formula  space group  case  measured  method  remark  result
IrCdRbI₂Br₂Cl₂  #1  -  -  r2SCAN+D3(BJ)-ATM+SOC  -  energy of mixing from RbCdIrBr4Cl2 and RbCdIrI4Cl2 in the C2 structure -6.742 meV/atom
MnCd₂S₃  #186  -  -  LDA+U  not the ground state  largest spin moment on one atom 4.535 μB
P (phosphorus)  #10  [010] axis strained uniaxially by +0.5%  unstrained P (Cmce): volume = 19.03 Å³/atom (293 K, diffraction)  rVV10  -  volume 20.9 Å³/atom
Zn₄ScEu  #47  -  -  PET-OMat-S (machine-learned potential)  -  formation energy -0.30 eV/atom
SnInAuAg₃  #156  fixed Pd₃AuInSn cell  -  hybrid DFT (HSE06)  -  computed band gap 0.00 eV
D022 Pd₃Ta  #139  [100] axis strained uniaxially by +1.2%  -  DFT (r2SCAN)  -  density of states within about 0.2 eV of the Fermi level 0.341 states/eV per atom; mean Fermi velocity 5.569 10⁵ m/s; energy relative to the unstrained cell 1.087 meV/atom; uniaxial stress, positive in tension 1.867 GPa
Ca₄PBiBr₂  #10  -  -  PET-OMAD-S (machine-learned potential)  -  volume 28.9 Å³/atom
Ta₄SiC₂As  #187  -  -  vdW-DF2  -  density of states within about 0.2 eV of the Fermi level 0.273 states/eV per atom
MoTa₃AsP₃  #38  -  -  DFT (r2SCAN)  -  lattice constant a 3.297 Å; lattice constant b 6.669 Å; lattice constant c 11.54 Å; density 10.56 g/cm³; mean distance to the nearest neighbour 2.514 Å
SnSi₄C  #44  at p = 4 GPa  -  DFT (r2SCAN)  -  lattice constant a 3.610 Å; lattice constant b 3.742 Å; lattice constant c 15.87 Å; density 3.764 g/cm³; mean distance to the nearest neighbour 2.192 Å; shortest distance from Sn to its first shell of neighbours 2.234 Å
Mg3ZnSe4  Amm2  -2% biaxial strain in the (010) plane  -  DFT (r2SCAN)  -  computed band gap 2.80 eV
HgMnS₂  #26  -  -  HSE03  not the ground state  computed band gap 0.93 eV
Sn2TiSe6  R-3  -  -  r2SCAN+D3(BJ)  -  density 5.580 g/cm³; mean distance to the nearest neighbour 2.620 Å; lattice constant a 6.533 Å; lattice constant c 18.34 Å; mean distance from the Ti site to its 6 nearest neighbours 2.597 Å
GaZn₂LaGe  #44  -  -  rSCAN  -  density of states within about 0.2 eV of the Fermi level 0.262 states/eV per atom
ordered Nb₀.₇₅Ta₀.₂₅  #225  -  -  r2SCAN+SOC  -  volume 18.0 Å³/atom
cotunnite (lead(II) chloride)  -  -  -  PET-OMAD-S (machine-learned potential)  without LO-TO splitting  highest zone-center phonon 215 cm-1
Zn₂ScSbO₆  #146  [0001] axis strained uniaxially by +3.6%  -  DFT (PBEsol)  without LO-TO splitting  highest zone-center phonon 682 cm-1
AuSbS₂  #6  -  -  PBE0  -  computed smallest direct gap 2.195 eV
GaIn₂P₃  #156  -  -  DFT (r2SCAN)  without LO-TO splitting  highest zone-center phonon 373 cm-1
Be2ZnSSe2  Cmc21  -  -  mBEEF  -  volume 17.9 Å³/atom
In₂ScYN₄  #65  -  -  hybrid DFT (HSE06)  -  volume 12.7 Å³/atom
alpha-Ta2C  P-3m1  +0.8% biaxial strain in the (11-20) plane  -  DFT (PBEsol)  -  density of states within about 0.2 eV of the Fermi level 0.241 states/eV per atom; energy relative to the unstrained cell 3.023 meV/atom; mean in-plane stress, positive in tension 4.287 GPa
PbZnSSe  #187  -  -  GLLB-SC  -  electron effective mass 0.36 m_e
SnCdMgS₃  #156  (11-20)-plane biaxial strain: +1%  -  hybrid DFT (HSE06)  -  lattice constant a 3.902 Å; lattice constant c 9.700 Å; density 4.608 g/cm³; mean distance to the nearest neighbour 2.715 Å; shortest distance from Mg to its first shell of neighbours 2.643 Å; longest distance from Mg to its first shell of neighbours 2.704 Å
LiScO₂ (lithium scandate)  #122  -  -  MACE-MPA-0 (machine-learned potential)  -  volume 12.8 Å³/atom
PtZnC4N4  P42/mcm  -  -  vdW-DF3-opt1  -  volume 18.9 Å³/atom
Bi2O2Se  I4/mmm  +1% uniaxial strain along [001]  unstrained Bi2O2Se (I4/mmm): volume = 18.49 Å³/atom (diffraction)  DFT (PBEsol)  -  volume 18.3 Å³/atom
Zn₄S₂SeTe  #6  -  -  DD-RSH-CAM  -  computed band gap 2.41 eV
Cs2Au2TeSe5  C2  -  -  DFT (r2SCAN)  -  mean electronic relative permittivity 6.090; long-wavelength refractive index (mean over directions) 2.468
Ag₂POF₅  #44  fixed Ag₂AsOF₅ cell  -  DFT (r2SCAN)  without LO-TO splitting  highest zone-center phonon 922 cm-1
HgCdSeTe  #6  -  -  hybrid DFT (HSE06)  -  computed band gap 0.51 eV
Ga₃RuCaLi  #160  (0001)-plane biaxial strain: -0.75%  -  r2SCAN+SOC  -  volume 17.3 Å³/atom